Computed values

| Formula | Symmetry | Case | Theory | Remark | Result | observed |
|---|---|---|---|---|---|---|
| Rb$_{2}$SrCaAsP | #6 | superlattice, 2/2 stacking | r²SCAN | - | enthalpy of formation -0.95 eV/atom | - |
| MoP | #194 | - | MACE-MPA-0 (machine-learned potential) | - | atomic volume 14.2 Å³/atom | MoP (P-6m2): volume 14.35 Å³/atom (diffraction) |
| NbVCr$_{4}$ | #216 | superlattice, 1/1 stacking | revTPSS | - | atomic volume 12.8 Å³/atom | - |
| SrO$_{2}$ | #15 | - | AM05 | - | reciprocal of the direction-averaged inverse hole effective mass 1.624 m0 | - |
| Ba$_{2}$CPNI$_{2}$ | #8 | - | GGA-PBEsol | - | median photon energy of the optical transitions 5.796 eV | - |
| MnSnNi$_{6}$ | #123 | superlattice, 1/1 stacking | MS-PBEl | doubtful: it includes the strain energy of another functional's geometry | enthalpy of formation -0.18 eV/atom | - |
| SnGeSe$_{4}$ | #82 | superlattice, 1/1 stacking | evGW@r²SCAN | - | E$_{onset}$ (α = 10 μm⁻¹) 3.332 eV; spectral reflectance at 589 nm 20.46 %; refractive index at 589 nm 2.652; extinction coefficient k at 589 nm 0.000; refractive index at 193 nm 2.325; extinction coefficient k at 193 nm 1.962 | - |
| CaFe$_{2}$Ni$_{3}$ | #191 | - | LDA | - | D(E) averaged from about 0.4 eV below to about 0.4 eV above E$_{F}$ 0.865 states/eV per atom; electron spin polarization in an energy window around E$_{F}$ -61.34 %; largest atomic spin magnetic moment 2.627 μB | - |
| FeCoPt$_{2}$Ni$_{2}$ | #187 | superlattice, 1/1 stacking | GGA-PBEsol | - | enthalpy of formation -0.06 eV/atom | - |
| Li$_{2}$TaNbO$_{4}$ | #164 | superlattice, 2/2 stacking | GGA-PBEsol | - | calculated electronic band gap 1.51 eV | - |
| In$_{2}$H$_{2}$SeS | #1 | superlattice, 1/1 stacking | HSE06+D3 | - | CBM effective mass 0.28 m0 | - |
| MgSnSi$_{2}$O$_{6}$ | - | two-dimensional crystal | HSE06+D3 | doubtful | E$_{vac}$ − E$_{CBM}$ 0.68 eV | - |
| Y$_{2}$SnGe | #38 | superlattice, 1/1 stacking | r²SCAN | - | average distance between Ge and its 9 nearest neighbours 3.075 Å | - |
| GaTeSiAs | - | two-dimensional crystal, bilayer, 180° twist, Te on top of As | PBEsol+D3(BJ) | - | calculated direct gap E$_{g}$,dir 0.844 eV | - |
| SnHgSe$_{2}$ | - | two-dimensional crystal | PBEsol+D3 | doubtful | IP 4.80 eV | - |
| CoNiPt$_{2}$ | #47 | superlattice, 3/3 stacking | GGA-PBEsol | - | magnetic moment 0.80 μB/atom | - |
| Fe3Ir4Cu | P4/mmm | - | r²SCAN | not the ground state | magnetic moment 1.23 μB/atom | - |
| MgAlB$_{4}$ | #191 | superlattice, 1/1 stacking | N12-SX | - | D(E) averaged from about 0.4 eV below to about 0.4 eV above E$_{F}$ 0.084 states/eV per atom | - |
| Y$_{3}$AsTe$_{2}$ | #164 | - | r²SCAN | - | atomic volume 27.7 Å³/atom | - |
| ScN | #136 | - | GAM | - | CBM effective mass 0.56 m0 | - |
| Hf3Te2Se | R32 | - | GGA-PBEsol | - | atomic volume 21.4 Å³/atom | - |
| K$_{2}$TaNbO$_{6}$ | #160 | superlattice, 1/1 stacking | SCAN0 | - | calculated electronic band gap 4.75 eV | KTa0.5Nb0.5O3 (alloy): band gap 3.6 eV |
| MnFe | #63 | - | r²SCAN | doubtful: a missing or small moment may come from starting with too little spin, or none | enthalpy of formation 0.61 eV/atom | - |
| LaCuAuGa$_{2}$ | #119 | - | LDA | - | D(E) averaged from about 0.4 eV below to about 0.4 eV above E$_{F}$ 0.600 states/eV per atom | - |